compound  space group  system  observed  theory  result
Ni$_{2}$GeO$_{4}$ (nickel germanate)  Fd-3m, cubic  Rh at the Ge position (Rh$_{\mathrm{Ge}}$), 1 out of 4  -  r2SCAN  lattice constant a 8.252 Å; mean distance from the doped site to its 4 nearest neighbours 1.945 Å; change in volume per atom 1.087 %
Zr$_{2}$N$_{2}$Te  P6$_{3}$/mmc, hexagonal  Cl at the Te position (Cl$_{\mathrm{Te}}$), 1 out of 6  -  r2SCAN  lattice constant a 3.702 Å; lattice constant c 13.99 Å; mean distance from the doped site to its 18 nearest neighbours 3.381 Å; change in volume per atom -0.812 %
B$_{6}$C  R-3m, rhombohedral  Ga at the C position (Ga$_{\mathrm{C}}$), x_Ga = 25%  -  r2SCAN  lattice constant a 5.582 Å; lattice constant c 12.29 Å; mean distance from the doped site to its 3 nearest neighbours 2.069 Å; change in volume per atom 2.042 %
Rb3MgH5  I4/mcm  Bi substituting for Mg, 1 in 4  -  r2SCAN  lattice constant a 7.979 Å; lattice constant c 12.52 Å; mean distance from the doped site to its 4 nearest neighbours 2.135 Å; change in volume per atom 4.181 %
LaHfGe$_{3}$  P6$_{3}$/mmc, hexagonal  -  -  r2SCAN  lattice constant a 6.410 Å; lattice constant c 6.150 Å
Ag$_{3}$AsS$_{4}$ (silver thioarsenate)  Pmn2$_{1}$, orthorhombic  Na at the Ag position (Na$_{\mathrm{Ag}}$) (site 2 of 2), 1 out of 12  -  r2SCAN  lattice constant a 7.827 Å; lattice constant b 7.031 Å; lattice constant c 6.642 Å; mean distance from the doped site to its 4 nearest neighbours 2.687 Å; change in volume per atom 1.035 %
6R-TaS2  R3m  Cd substituting for Ta (site 2 of 2), 1 in 8  -  r2SCAN+rVV10  lattice constant a 3.386 Å; lattice constant c 35.88 Å; mean distance from the doped site to its 6 nearest neighbours 2.632 Å; change in volume per atom 2.314 %
AgHS  Ama2, orthorhombic  -  -  r2SCAN  lattice constant a 6.039 Å; lattice constant b 6.260 Å; lattice constant c 5.660 Å; density 4.375 g/cm³; mean distance to the nearest neighbour 1.743 Å; shortest distance between two atoms 1.346 Å
Mg$_{13}$Ag$_{2}$  P-1, triclinic  -  -  r2SCAN  lattice constant a 5.871 Å; lattice constant b 7.532 Å; lattice constant c 8.030 Å
CsUO3Cl  P21/m  -  a = 7.777, b = 4.125, c = 8.77 Å (single crystal, 296 K, single-crystal X-ray diffraction, on the paper's own axes)  r2SCAN  lattice constant a 7.835 Å; lattice constant b 4.139 Å; lattice constant c 8.890 Å; density 5.433 g/cm³; mean distance to the nearest neighbour 2.277 Å; β of the conventional cell 105.5 °
YSc$_{2}$In$_{3}$N$_{6}$  Pmm2, orthorhombic  -  -  r2SCAN  lattice constant a 3.294 Å; lattice constant b 4.687 Å; lattice constant c 9.775 Å
TaTe$_{2}$ (tantalum ditelluride)  Cm, monoclinic  -  TaTe2 (C2/m): density 9.4 g/cm³  rev-vdW-DF2  lattice constant a 6.379 Å; lattice constant b 3.685 Å; lattice constant c 13.82 Å; density 9.029 g/cm³; mean distance to the nearest neighbour 2.797 Å; mean distance from Te to its 3 nearest neighbours 2.799 Å
InSb (indium antimonide)  -  Ru at the In position (Ru$_{\mathrm{In}}$), 1 out of 16  -  r2SCAN  lattice constant a 6.513 Å; mean distance from the doped site to its 4 nearest neighbours 2.565 Å; change in volume per atom -2.018 %
Rh$_{3}$Co$_{7}$  P-6m2, hexagonal  Zn at the Co position (Zn$_{\mathrm{Co}}$) (site 3 of 4), x_Zn = 14.3%  -  PBEsol  lattice constant a 2.589 Å; lattice constant c 20.37 Å; mean distance from the doped site to its 12 nearest neighbours 2.589 Å; change in volume per atom 1.847 %
Ca$_{3}$Pt$_{2}$In$_{3}$  P31m, trigonal  -  -  r2SCAN  lattice constant a 7.466 Å; lattice constant c 4.038 Å
LaRhP  I4$_{1}$md, tetragonal  -  a = 4.185 Å  r2SCAN  lattice constant a 4.144 Å; lattice constant c 14.36 Å